Q: What does GW (G₀W₀@PBE) give for CuLi2Br3 (P-3m1)?
A: The calculated Eg (direct) is 3.532 eV.

Q: What does DFT (LDA) give for AlTi6SiC4 (P-6m2) ((0001) in-plane biaxial strain of +3%, no out-of-plane cell relaxation)?
A: The average DOS within approximately ±0.4 eV of the Fermi level is 0.324 states/eV per atom.

Q: What does SevenNet-0 (machine-learned potential) give for SnZr2SiO8 (Pmmm)?
A: The volume is 11.8 A^3/atom.

Task: estimate the optB88-vdW result for InScN2 (R-3m) (-1.5% [0001] uniaxial strain).
Answer: volume 12.2 A^3/atom

Q: What does rev-vdW-DF2 give for Ti3WTe8 (Imm2)?
A: The volume is 26.7 A^3/atom.

Task: estimate the PET-MAD-S 1.6 (machine-learned potential) result for PbSi5C6 (P3m1) ((10-10) plane strained biaxially by +0.8%).
Answer: volume 11.8 A^3/atom

Task: estimate the DFT (PBEsol) result for SnSiO4 (C2/m) ((100) plane strained biaxially by +2%).
Answer: volume 19.7 A^3/atom

Task: estimate the TPSS result for Nb2TaAsO10 (Pm) (remark: doubtful: it includes the strain energy of another functional's geometry).
Answer: enthalpy of formation -2.10 eV per atom

Task: estimate the DFT (PBEsol) result for Ba2LaNbO6 (C2/m) (-2.4% biaxial strain in the (010) plane).
Answer: calculated energy gap 3.10 eV

Q: What does DFT (PBE) give for YNiB4 (I4/mmm)?
A: The volume is 10.1 A^3/atom.

Q: What does PET-OMat-S (machine-learned potential) give for TaAuN2 (R-3m)?
A: The volume is 13.6 A^3/atom.

Task: estimate the GW (G₀W₀@PBE) result for BAlN2 (P-4m2).
Answer: calculated Eg (direct) 4.507 eV

Q: What does DFT (r2SCAN) give for an atomically thin sheet of GeBi2Se2Te2 (-2% in-plane uniaxial strain perpendicular to the shortest lattice vector) (remark: doubtful)?
A: The ionization potential (IP) is 4.49 eV.

Q: What does DFT (PBEsol) give for HgPbSSe (R3m)?
A: The mass density is 8.924 g cm⁻³, the avg. NN distance rNN is 2.836 Å, the unit-cell edge length a is 4.116 Å, the lattice parameter c is 19.74 Å and the average of the 3 shortest interatomic distances from the Hg site is 2.782 Å.

Q: What does MACE-MPA-0 (machine-learned potential) give for Ti5RuAlC3 (R3m) (+2% uniaxial strain along [0001])?
A: The volume is 12.8 A^3/atom.

Q: What does DFT (PBEsol) give for an atomically thin sheet of Bi5SbSeTe8 (+1.5% uniaxial strain along the shortest lattice vector)?
A: The ionization potential (IP) is 5.31 eV.

Q: What does DFT (LDA) give for NiCo3Si8 (Pmmm)?
A: The volume is 12.4 A^3/atom.

Q: What does DFT (PBE) give for GaBP2 (P3m1) (remark: without LO-TO splitting)?
A: The ω_max(Γ) is 696 1/cm.

Task: estimate the vdW-DF-cx result for hafnium(IV) telluride (HfTe2) (P-3m1).
Answer: average DOS within approximately ±0.2 eV of the Fermi level 0.284 states/eV per atom

Q: What does PBE+D3(BJ) give for Ga3AlN4 (Pmm2) (remark: doubtful)?
A: The hole effective mass mh* harmonically averaged over directions is 1.508 m0.

Q: What does MS2 give for wurtzite CdTe (P63mc)?
A: The compression modulus is 41 GPa.
When CdTe (cubic ZnS type, F-43m) is measured, the bulk modulus is 42 GPa (mean cation polyhedral modulus, equals crystal's by symmetry).

Task: estimate the vdW-DF-cx result for SnCdMgGeO6 (R3) ((0001) plane strained biaxially by +1.5%).
Answer: electron effective mass 0.20 m0

Q: What does Tersoff (force field) give for Ge13Si (R3m) ((10-10) plane strained biaxially by -3%)?
A: The strain energy per atom is 23.76 meV per atom and the mean biaxial stress (tension positive) is -5.900 GPa.

Task: estimate the PET-OMAD-S (machine-learned potential) result for Sc2AgNaTe4 (P4/mmm).
Answer: elastic modulus C44 15.14 GPa, Voigt-Reuss-Hill Poisson ratio ν_VRH 0.301, longitudinal wave speed cL in a polycrystal 3.874 km s⁻¹, transverse elastic wave velocity in the polycrystal 2.066 km s⁻¹ and Debye temperature from elastic constants 233.1 K

Task: estimate the DFT (PBEsol) result for AlIn4P5 (Cm) (-1.5% [010] uniaxial strain).
Answer: electron effective mass 0.08 m0

Task: estimate the LAK result for titanium(IV) oxide (TiO2) (P3_221) ((0001) plane strained biaxially by -1.6%).
Answer: strain energy per atom 2.279 meV per atom and mean biaxial stress (tension positive) -1.003 GPa

Task: estimate the HSE06@PBE result for ZnMgSe2 (P6_3mc).
Answer: calculated energy gap 2.48 eV

Q: What does DFT (PBE) give for Ni2Ca (Fd-3m) (constrained to the CaPd2 lattice)?
A: The net spin moment is 0.13 μB/atom.

Q: What does CHGNet 0.3.0 (machine-learned potential) give for GeSiN2O (Cm) (-0.75% biaxial strain in the (001) plane)?
A: The strain energy per atom is 0.870 meV per atom and the mean biaxial stress (tension positive) is -1.424 GPa.

Q: What does DFT (PBE) give for BST 50/50 (BaSrTi2O6) (Amm2) ((001) plane strained biaxially by +3%)?
A: The volume is 13.2 A^3/atom.

Task: estimate the CHGNet 0.3.0 (machine-learned potential) result for antiperovskite Lu3InN (Pm-3m).
Answer: volume 20.6 A^3/atom
Measurements on it find a volume of 20.39 Å³/atom (diffraction).

Q: What does DFT (PBE) give for WCrN2 (Pmm2) (strained +1.5% in shear between [010] and [001]) (remark: doubtful)?
A: The avg. NN distance rNN is 2.108 Å, the minimum distance from N to its nearest neighbors is 2.088 Å and the first-shell N bond distance (max.) is 2.151 Å.